Calculated properties

VInO2 (space group R-3m, #166)
functional: HISS
remark: without LO-TO splitting
highest-frequency Γ mode without LO–TO splitting: 653 cm-1

rock-salt indium mononitride, [111] axis strained uniaxially by -0.5%
functional: PET-OMAD-S (machine-learned potential)
remark: without LO-TO splitting
highest-frequency Γ mode without LO–TO splitting: 298 cm-1
measured: InN (F-43m): highest zone-centre phonon = 457 cm⁻¹ (film, Raman scattering)

MoNiAl2 (space group Fm-3m, #225), under biaxial strain of +3% in the (001) plane, other dimensions fixed
functional: LDA
remark: doubtful
energy difference ΔE with respect to the unstrained lattice: 26.80 meV per atom

WMo2STe3Se2 (space group Cm), +1.5% biaxial strain in the (001) plane
functional: rVV10
V/N: 24.4 Å3/atom

Ga3B4P7 (space group R3m, #160)
functional: HSE06
computed minimum direct band gap: 1.787 eV

YWB4 (space group P6/mmm, #191)
functional: HSE06
computed E_g: 0.00 eV

LaTi2GaC (space group P4/mmm)
functional: HSE06
remark: doubtful: the cells may be in different spin or electronic states, so their differences needn't come from the stated change
average DOS within approximately ±0.2 eV of the Fermi level: 0.480 states/eV per atom

Cr6N (space group P-31m, #162), keeping the Cr6O lattice
functional: PBEsol
remark: without LO-TO splitting
highest-frequency Γ mode without LO–TO splitting: 688 cm-1

Mg2PbSiSb4 (space group I-4, #82), (001) plane strained biaxially by +0.8%
functional: HSE06
computed minimum direct band gap: 0.795 eV
energy difference ΔE with respect to the unstrained lattice: 0.679 meV per atom
mean biaxial stress (tension positive): 0.413 GPa

SrCaGe2Se4 (space group P2/m, #10), (001) plane strained biaxially by -2.4%
functional: PBEsol
static dielectric constant: 40.0

TiAuB (space group Cmcm)
functional: r2SCAN+SOC
enthalpy of formation: -0.74 eV atom⁻¹

HgCd4SeTe4 (space group R3m, #160)
functional: r²SCAN
lowest ω_opt(Γ) (< 0 if imaginary): 17.86 cm-1

In3Ga2AlAs6 (space group C222)
functional: PBEsol
enthalpy of formation: -0.26 eV atom⁻¹

CuYTe2 (space group R3m, #160)
functional: LDA
remark: doubtful: the gap is so narrow that the bands may be inverted
electron band mass: 2.61 m0

niobium monoarsenide (space group P4/nmm, #129), keeping the HfAs lattice
functional: HSE06
computed E_g: 0.00 eV
measured: unstrained NbAs (I41md): band gap = 0 eV (a metal, no gap)

Cs2PoI6 (space group I4/m, #87), (001) plane strained biaxially by +1.5%
functional: r²SCAN
V/N: 48.6 Å3/atom
measured: unstrained Cs2PoI6 (Fm-3m): volume = 45.52 Å³/atom (diffraction)